| Compound | Symmetry | Theory | Atomic volume [Å^3/atom] | experimental value |
|---|---|---|---|---|
| SrMg2P2 | P-3m1 | DFT (r2SCAN) | 23.2 | - |
| Li$_{4}$CaBi$_{2}$ | R$\bar{3}$m, rhombohedral | DFT (r2SCAN) | 23.2 | - |
| GeIBr | P3m1 | r2SCAN+rVV10 | 32.2 | - |
| RbSbClF5 | Cmcm | DFT (PBEsol) | 21.1 | - |
| olivine-type Mg$_{2}$SnS$_{4}$ | - | DFT (r2SCAN) | 21.9 | - |
| RbSbP2S6 | P21 | r2SCAN+rVV10 | 24.9 | - |
| Ti2N2IBr | P21/m | r2SCAN+D4 | 20.0 | - |
| K$_{3}$Co(OH)$_{6}$ | R$\bar{3}$c, rhombohedral | r2SCAN+rVV10 | 10.6 | - |
| K2Ag2SnSe4 | C222 | r2SCAN+rVV10 | 28.9 | K2Ag2SnSe4 (P2/c): volume = 27.74 Å³/atom (diffraction) |
| NdN | Fm$\bar{3}$m, cubic | r2SCAN+rVV10 | 17.1 | volume = 16.58 Å³/atom (diffraction) |
| Ti5AlC3H | R3m | DFT (r2SCAN) | 11.6 | - |
| Hg$_{4}$BClF$_{3}$ | P1, triclinic | r2SCAN+rVV10 | 20.9 | - |
| full-Heusler LuPd$_{2}$Sn | - | DFT (r2SCAN) | 18.6 | volume = 18.34 Å³/atom (diffraction) |
| LaGaGe7 | Amm2 | DFT (r2SCAN) | 23.3 | - |
| ScRhBi | F-43m | DFT (r2SCAN) | 21.9 | - |
| TlScTe$_{2}$ | I4/mcm, tetragonal | r2SCAN+rVV10 | 33.4 | - |